* rhombohedral In3SnO6 (space group R-3, No. 148), ISPIN = 1: r²SCAN E_f -1.70 eV per atom
* CrB-type ScSi (space group Cmcm): r2SCAN, with independent particles thin-film extinction coefficient (k) at λ = 193 nm 2.50, index of refraction of the film at 193 nm 1.80
* rhombohedral Mg2Ni3Sn2 (space group R3m, No. 160): r2SCAN+rVV10, with independent particles thin-film extinction coefficient (k) at λ = 248 nm 1.98, index of refraction of the film at 248 nm 2.09
* orthorhombic BaIn (space group Cmcm, No. 63): r2SCAN+rVV10 mass per unit volume 5.91 g/cm³, energy relative to competing phases -35 meV per atom, E_coh per atom 3.03 eV per atom, total DOS at the Fermi energy 0.27 per eV per atom
* hexagonal LaAuO2 (space group P63/mmc, No. 194): r²SCAN average volume per atom 19.4 Å³/atom
* orthorhombic Ca3Mo2O7 (space group Cmc21, No. 36): HSE06 calculated E_gap 1.55 eV
* orthorhombic Fe3B4 (space group Immm, No. 71): r²SCAN maximum on-site magnetic moment 1.82 μB, magnetization 0.00 T, absolute spin polarisation at the Fermi level 0.00 %, E(lowest non-FM order) − E(FM) -12 meV per magnetic atom
* chalcopyrite LiInTe2: r²SCAN average volume per atom 33.8 Å³/atom
* monoclinic MgTi2O5 (space group C2/c, No. 15): r2SCAN+U E_f -3.25 eV per atom [lab value: MgTi2O5 (Cmcm): formation enthalpy = -2509 kJ/mol (298 K, NIST-JANAF thermochemical tables)]
* orthorhombic Lu3Cu4Si4 (space group Immm, No. 71), (011) slab: r²SCAN surface energy 1.69 J/m2
* tetragonal Li2CaSiO4 (space group I-42m, No. 121), (001) slab: r²SCAN ionization energy 5.08 eV
* triclinic FeVMoO7 (space group P-1, No. 2): derived from Berry phases for the Born charges (r2SCAN+U+rVV10) max. principal BEC of Mo 5.68 e
* rhombohedral Y3ScO6 (space group R3, No. 146): HSE06 calculated E_gap 6.21 eV
* triclinic CeHf3O8 (space group P-1, No. 2): r²SCAN shear modulus μ 68 GPa, E-modulus 173 GPa
* monoclinic Cu2HgSiSeS3 (space group Cm, No. 8): r2SCAN with the gap of HSE06, with independent particles maximum refractive index over all polarization directions at a wavelength of 1310 nm 2.86
* monoclinic V6O13 (space group C2/m, No. 12), (001) slab: r²SCAN work function Φ 5.24 eV